Q: What does PET-OMat-S (machine-learned potential) give for orthorhombic Li2NiAs2 (Cmcm)?
A: The average volume per atom is 16.7 Å3/atom.

Q: What does SevenNet-l3i5 (machine-learned potential) give for HfO2 (P42/nmc)?
A: The average volume per atom is 11.3 Å3/atom.
Experimentally, HfO2 (P21/c) has a volume of 11.53 Å³/atom (diffraction).

Q: What does PBE give for orthorhombic CSi3 (Fmm2)?
A: The average volume per atom is 15.6 Å3/atom.

Q: What does PBEsol give for rhombohedral HfTa3O8 (R-3) (at p = 3 GPa)?
A: The average volume per atom is 10.7 Å3/atom.

Q: What does PBE+D3(BJ) give for monoclinic ordered Hf0.75Zr0.25Se2 (C2/m)?
A: The average volume per atom is 24.2 Å3/atom.

Task: estimate the PBE result for tetragonal WGePt (I4mm).
Answer: average volume per atom 16.1 Å3/atom

Q: What does PBEsol give for PbZnTe2 (R-3m) (at 2 GPa)?
A: The average volume per atom is 26.5 Å3/atom.

Task: estimate the MACE-MPA-0 (machine-learned potential) result for orthorhombic LiHS (Pmc2_1).
Answer: average volume per atom 16.0 Å3/atom
Experiment gives it a volume of 15.81 Å³/atom (diffraction).

Q: What does LDA give for trigonal CuAlTe2 (P3m1) (at p = 4 GPa)?
A: The average volume per atom is 25.3 Å3/atom.

Task: estimate the SevenNet-0 (machine-learned potential) result for monoclinic Zr3GeO8 (Cm).
Answer: average volume per atom 14.0 Å3/atom
In experiments on Zr3GeO8 (I-42m), the volume is 10.91 Å³/atom (diffraction).

Task: estimate the PET-OMat-S (machine-learned potential) result for orthorhombic LiLaSnP2 (Pmmm).
Answer: average volume per atom 21.3 Å3/atom

Task: estimate the CHGNet 0.3.0 (machine-learned potential) result for trigonal MoRu2Ir2Al4 (P3m1).
Answer: average volume per atom 17.4 Å3/atom

Task: estimate the PBEsol result for rhombohedral RuCo (R-3m) (remark: not the ground state).
Answer: average volume per atom 11.9 Å3/atom

Q: What does PBE give for tetragonal Nb4CrGe (P4/mcc)?
A: The average volume per atom is 17.2 Å3/atom.

Task: estimate the r2SCAN+rVV10 result for InN (F-43m).
Answer: average volume per atom 15.6 Å3/atom
In experiments on InN (P63mc), the volume is 15.39 Å³/atom (diffraction).

Q: What does PBE give for cubic perovskite PbSnO3 (Pm-3m) (started as Pmmm)?
A: The average volume per atom is 14.0 Å3/atom.
Experiment gives PbSnO3 (Fd-3m) a volume of 15.39 Å³/atom (diffraction).